Simulation summary

CuNi$_3$Zn$_4$ (I4/mmm, no. 139), -0.8% biaxial strain in the (001) plane | GGA-PBEsol | average volume per atom 11.7 A^3/atom
Mg2Mn2SSeTe2 (P4mm, tetragonal) | rev-vdW-DF2 (remark: not the ground state) | average volume per atom 22.0 A^3/atom
Li$_6$O$_2$ClBr (P4/mmm, no. 123), +2.4% uniaxial strain along [001] | GGA-PBE | E$_{strain}$ 1.275 meV per atom | uniaxial stress σ (positive in tension) 1.527 GPa
Cu2GaAlTe4 (I-4), +2.4% uniaxial strain along [100] | MACE-MPA-0+D3(BJ) (machine-learned potential) | average volume per atom 27.3 A^3/atom
CuPO$_2$ (P4mm, no. 99) | GGA-PBE | heat of formation -0.40 eV/atom
HgZnSTe (P3m1, no. 156), -0.75% biaxial strain in the (0001) plane | HSE | computed energy gap 0.57 eV
TiAlP$_2$ (P-4m2, no. 115) | TPSS | average DOS within approximately ±0.2 eV of the Fermi level 0.710 states/eV per atom | ⟨v$_F$⟩ 2.325 10⁵ m/s | spin polarisation of the electronic states near the Fermi level 71.64 % | maximum spin magnetic moment on a single atom 0.713 μB
Y$_2$AgGa (P4/mmm, no. 123) | WC | computed energy gap 0.00 eV
B$_3$AsSb$_2$ (P3m1, no. 156) | PET-OMAD-S (machine-learned potential) | Hill shear modulus 79.59 GPa | Young's modulus (Voigt–Reuss–Hill average) 193.4 GPa | elastic stiffness constant C$_{11}$ 222.0 GPa | elastic stiffness constant C$_{12}$ 71.30 GPa | elastic stiffness constant C$_{13}$ 40.73 GPa | elastic stiffness constant C$_{33}$ 269.9 GPa
fcc cobalt metal | GGA-PBEsol | bulk modulus K 237 GPa; vs expt.: bulk modulus 182 GPa (300 K)
W$_2$MoO$_9$ (Cmmm, no. 65), +2.25% shear strain between [100] and [010] | GGA-PBE | avg. NN distance r$_{NN}$ 1.905 angstrom | shortest W–X distance (X in the first shell) 1.897 angstrom | maximum first-shell W–neighbour separation r$_{max}$ 1.940 angstrom
lithium bismuthate (R-3c, no. 167) | WC (remark: doubtful: it includes the strain energy of another functional's geometry) | heat of formation -1.11 eV/atom
CdZnSn$_2$O$_6$ (R3, no. 146) | LDA | average volume per atom 11.9 A^3/atom
cubic CaSiO3 perovskite (Pm-3m) | GGA-PBEsol | Hill shear modulus 160.9 GPa | Young's modulus (Voigt–Reuss–Hill average) 391.7 GPa | elastic stiffness constant C$_{11}$ 379.3 GPa | elastic stiffness constant C$_{12}$ 156.5 GPa | elastic stiffness constant C$_{44}$ 205.8 GPa
TaNb2P3 (Cm), -4.5% uniaxial strain along [010] | MACE-MPA-0+D3(BJ) (machine-learned potential) | average volume per atom 14.8 A^3/atom
Cs$_2$Mn$_2$Ge$_2$O$_7$ (P-31m, no. 162) | PBE+U | average volume per atom 14.9 A^3/atom
TiCrO$_3$ (R-3, no. 148) | GGA-PBE | magnetization M 0.42 μB/atom
barium hydride iodide (P4/nmm, no. 129), +2.25% shear strain between [100] and [001] | r²SCAN | hole conductivity effective mass (directional harmonic mean) 0.726 m₀
InPb$_3$ (Fm-3m, no. 225) | GGA-PBEsol | average DOS within approximately ±0.2 eV of the Fermi level 0.606 states/eV per atom
Sc$_5$InN$_6$ (C2/m, no. 12), +1.6% biaxial strain in the (001) plane, other dimensions held | GGA-PBE | electron effective mass 0.46 m₀
Ba$_3$Ti$_2$O$_7$ (Fmm2, no. 42), +1% biaxial strain in the (001) plane | GGA-PBE | electron effective mass 0.89 m₀
Al$_2$SeS, two-dimensional (2D) nanosheet | r²SCAN | electron affinity χ 3.87 eV
SnBiSbSe4, sheet | PET-MAD-S 1.6 (machine-learned potential) | heat of formation -0.35 eV/atom
InAuAlAs$_3$ (Cm, no. 8) | r²SCAN | ρ 6.217 g/cm3 | avg. NN distance r$_{NN}$ 2.495 angstrom | unit cell dimension a 13.92 angstrom | unit cell dimension b 4.155 angstrom | c 5.653 angstrom | interaxial angle β in the conventional cell 113.0 degrees
Pd$_5$IrGeSi$_2$ (Amm2, no. 38), +1.5% biaxial strain in the (010) plane | PET-OMAD-S (machine-learned potential) | E$_{strain}$ 2.800 meV per atom | mean in-plane stress (negative in compression) 2.083 GPa
Ge$_2$SSe (R-3m, no. 166) | GGA-PBE | heat of formation -0.22 eV/atom
tin(IV) nitride (I-43d, no. 220) | GGA-PBEsol | bulk modulus K 77 GPa; vs expt.: Sn3N4 (γ, spinel, Fd-3m): bulk modulus 149 GPa (equation of state)
PbGe$_3$ (P3m1, no. 156) | SevenNet-l3i5 (machine-learned potential) (remark: without LO-TO splitting) | highest phonon wavenumber at q = 0 (without LO–TO splitting) 216 cm-1
TiWTaC$_3$ (P3m1, no. 156), -0.5% biaxial strain in the (0001) plane | GGA-PBEsol | lattice strain perpendicular to the (0001) planes 0.420 %
HfZrNbN$_3$ (I4mm, no. 107) | r²SCAN | computed energy gap 0.00 eV
cadmium silicon diarsenide (I-42d, no. 122), on the lattice of ZnSiAs2 | HSE06@PBE | computed energy gap 1.88 eV; vs expt.: unstrained CdSiAs2 (I-42d): band gap 1.6 eV
CrMoC$_2$ (R-3m, no. 166), -1% biaxial strain in the (0001) plane | MACE-MPA-0 (machine-learned potential) | E$_{strain}$ 2.846 meV per atom | mean in-plane stress (negative in compression) -4.904 GPa